DFT results

With vdW-DF2, we obtain for TlTaS₃ in Pnma a volume of 26.3 Å³/atom. When TlTaS3 (Pnma) is measured, the volume is 22.97 Å³/atom (diffraction).
Calculations on Li₂Pd₃B in P4₃32 with BLYP yield a volume of 13.8 Å³/atom. Measurements on Li2Pd3B (P4332) find a volume of 12.83 Å³/atom (diffraction).
With MS2, we obtain for red bronze KMo₃O₉ a volume of 14.0 Å³/atom. In the lab, KMo3O9 (C2/m) shows a volume of 13.59 Å³/atom (diffraction).
Calculations on alpha-VIr in Cmmm with r2SCAN yield a volume of 13.6 Å³/atom. Experimentally, it has a volume of 13.67 Å³/atom (diffraction).
Calculations on rock salt potassium bromide with PBEsol, at 300 K with vibrations, on the crystal relaxed again in that yield a volume of 36.5 Å³/atom. In experiments on it, the volume is 35.94 Å³/atom (diffraction).
Calculations on half-Heusler LiCdP in F-43m with PBE yield a volume of 19.2 Å³/atom.
Calculations on alpha-FeP4 in P21/c with revPBE yield a volume of 14.7 Å³/atom. Experimentally, FeP4 (C2221) has a volume of 14.13 Å³/atom (diffraction).
Calculations on chalcopyrite silver aluminum sulfide with r2SCANh yield a volume of 21.2 Å³/atom. In experiments on AgAlS2 (I-42d), the volume is 20.80 Å³/atom (diffraction).
Calculations on PrAs in Fm-3m with LAK yield a volume of 29.4 Å³/atom. When it is measured, the volume is 26.96 Å³/atom (diffraction).
Calculations on L12 YPd₃ in Pm3̄m with MS2 yield a volume of 16.9 Å³/atom. As measured, YPd3 (Pm-3m) has a volume of 16.74 Å³/atom (diffraction).
With r2SCAN+D4, we obtain for CeRhAs in Pnma a volume of 20.0 Å³/atom. In experiments on it, the volume is 19.92 Å³/atom (diffraction).
With AM05, we obtain for lithium trihydrogen selenite in Pc a volume of 11.2 Å³/atom. In experiments on Li(H2SeO3)(HSeO3) (Pc), the volume is 10.77 Å³/atom (diffraction).
With r2SCAN0, we obtain for barium manganese arsenide in I4/mmm a volume of 24.5 Å³/atom.
Calculations on C12A7 in I4̄ with rVV10 yield a volume of 14.9 Å³/atom.
With AM05, we obtain for clausthalite (lead selenide) a volume of 28.6 Å³/atom. Measurements on it find a volume of 28.45 Å³/atom (120 K, diffraction).
Calculations on B20 iron monosilicide with vdW-DF-cx yield a volume of 10.8 Å³/atom.
Calculations on lead tetraborate in Pmn2₁ with PET-MAD (a learned potential that was trained on r2SCAN), at its own relaxed structure and not DFT's yield a volume of 8.6 Å³/atom. Experimentally, it has a volume of 8.58 Å³/atom (293 K, diffraction).
With PBEsol, we obtain for α-quartz-type gallium arsenate a volume of 13.8 Å³/atom. Measurements on it find a volume of 13.61 Å³/atom (173 K, diffraction).
Calculations on B2 PdIn with SCAN yield a volume of 17.2 Å³/atom.
Calculations on monoclinic gallium telluride in C2/m with r2SCAN yield a volume of 32.1 Å³/atom. Experimentally, GaTe (C2/m) has a volume of 29.94 Å³/atom (diffraction).
Calculations on rock salt sodium fluoride in Fm3̄m with r2SCAN, at 300 K with vibrations yield a volume of 12.5 Å³/atom. In experiments on NaF (Fm-3m), the volume is 12.49 Å³/atom (341 K, diffraction).
With r2SCAN+rVV10, we obtain for HfAg in P4/nmm a volume of 19.1 Å³/atom.
Calculations on Ba2HgS5 in Pnma with HSEsol yield a volume of 26.9 Å³/atom. When it is measured, the volume is 27.67 Å³/atom (293 K, diffraction).
Calculations on rock salt zirconium nitride with r2SCAN+rVV10 yield a volume of 12.0 Å³/atom. When it is measured, the volume is 11.99 Å³/atom (diffraction).
With revPBE+D3, we obtain for dhcp lanthanum a volume of 33.6 Å³/atom. As measured, it has a volume of 37.42 Å³/atom (diffraction).
Calculations on boron subphosphide in R3̄m with revPBE+D3 yield a volume of 8.5 Å³/atom.
With BEEF-vdW, we obtain for matlockite-type lead fluorobromide a volume of 25.4 Å³/atom. In experiments on PbBrF (P4/nmm), the volume is 22.10 Å³/atom (diffraction).
With revPBE+D3, we obtain for molybdenum borocarbide in Cmcm a volume of 10.0 Å³/atom.
Calculations on Cs2Hg3I8 in Cm with r2SCANh yield a volume of 48.2 Å³/atom. As measured, it has a volume of 45.23 Å³/atom (294 K, diffraction).
With r2SCANh, we obtain for Cs₂Hg₆S₇ in P4₂nm a volume of 27.9 Å³/atom. In experiments on it, the volume is 27.62 Å³/atom (215 K, diffraction).
With PBE+D3, we obtain for osmium tetroxide in C2/c a volume of 16.7 Å³/atom. Experimentally, OsO4 (C2) has a volume of 16.43 Å³/atom (diffraction).
With r2SCAN0, we obtain for ErFeO3 in Pnma a volume of 10.9 Å³/atom. Measurements on it find a volume of 11.15 Å³/atom (diffraction).